## Ni4FeAl5 (space group P4/mmm)
PBEsol results
formation energy: -0.63 eV/atom

## Cd₂GeSiP₄ (space group #82)
r²SCAN results
theoretical density: 4.272 g/cm^3
mean nearest-neighbor separation: 2.342 angstrom
unit-cell edge length a: 5.728 angstrom
c lattice constant: 10.65 angstrom
mean distance d_avg of the 4 nearest atoms from the Cd site: 2.568 angstrom

## Pb₄CdSe₃Te₂ (space group #166)
PET-OMat-S (machine-learned potential) results
C44: 20.97 GPa
VRH Poisson's ratio: 0.358
polycrystalline longitudinal elastic wave velocity vl: 2.861 km/s
vt (polycrystal): 1.344 km/s
Debye temperature from elastic constants: 143.9 K

## AgCu5 (space group P-62m)
PET-MAD-S 1.6 (machine-learned potential) results
cell volume per atom: 12.5 Å³ per atom

## MnZnGa₄O₈ (space group #216), (111)-plane biaxial strain: +2%
PBEsol results
remark: doubtful
directionally averaged hole effective mass (harmonic mean): 3.886 m_0

## RhAg₃Cu₄ (space group #10), (001)-plane biaxial strain: +0.8%
HSE06 results
density of states within about 0.2 eV of the Fermi energy: 0.356 states/eV per atom

## Cr₂SbTe₆ (space group #162)
PBEsol results
unit-cell edge length a: 7.004 angstrom
c lattice constant: 5.644 angstrom
theoretical density: 6.865 g/cm^3
mean nearest-neighbor separation: 2.713 angstrom

## CaAs (space group #194), B4-type starting model
PBEsol results
cell volume per atom: 32.2 Å³ per atom
experiment: CaAs (P-62m): volume 26.39 Å³/atom (diffraction)